Simulation summary

DFT-PBEsol predicts that CaCdHP in P6$_{3}$mc, hexagonal ((0001) in-plane biaxial strain of +2%) has a volume of 18.8 A^3/atom.
PET-OMat-S (machine-learned potential) gives Al$_{4}$Ca$_{2}$Ga$_{3}$Li in P$\bar{4}$m2, tetragonal (constrained to the Ca$_{2}$CuGa$_{3}$Al$_{4}$ lattice) a compression modulus of 58 GPa.
r2SCAN+D3(BJ) gives S in Cmcm (at 6 GPa) a volume of 19.5 A^3/atom. In the lab, S (Fddd) at ambient pressure shows a volume of 25.52 Å³/atom (diffraction).
DFT-HSE06 gives C$_{6}$Ge$_{6}$Si$_{3}$Sn in Pm, monoclinic ((001) in-plane biaxial strain of -1%) a theoretical energy band gap of 0.95 eV.
PET-MAD-S 1.6 (machine-learned potential) gives GeLi$_{2}$RaSe$_{4}$ in I$\bar{4}$2m, tetragonal (uniaxial [100] strain of -2.4%) a volume of 27.2 A^3/atom.
DFT (LDA) predicts that N$_{2}$NbO$_{6}$Sr$_{4}$Ta in Amm2, orthorhombic (remark: doubtful: it includes the strain energy of another functional's geometry) has a formation energy from the elements of -2.86 eV atom⁻¹.
r2SCAN+D3(BJ) predicts that Hf3SSe5 in P31m has a compression modulus of 35 GPa.
SevenNet-l3i5 (machine-learned potential) gives Ca4Ag3Ge in R-3m a G$_{VRH}$ of 18.80 GPa, a VRH-averaged elastic modulus E of 48.56 GPa, a second-order elastic constant C$_{11}$ of 65.06 GPa, a second-order elastic constant C$_{12}$ of 27.62 GPa, a second-order elastic constant C$_{13}$ of 23.60 GPa and a second-order elastic constant C$_{33}$ of 70.02 GPa.
DFT-HSE06 predicts that CuRh$_{8}$ in I4/mmm, tetragonal has a formation energy from the elements of 0.07 eV atom⁻¹.
mBEEF gives Fe7Mo6 in R-3m a net magnetization of 0.79 Bohr magnetons per atom.
DFT-r2SCAN predicts that BiF$_{5}$Ni in C2/c, monoclinic (↑↓↑↓ spin order) has a net magnetization of 0.00 Bohr magnetons per atom.
DFT-PBEsol predicts that AgSnTlS3 in Cmcm has a power reflection coefficient at 589 nm of 45.35 %, an optical constant n at 589 nm of 4.483, an imaginary part of the refractive index at 589 nm of 1.659, an optical constant n at 193 nm of 1.366 and an imaginary part of the refractive index at 193 nm of 1.950.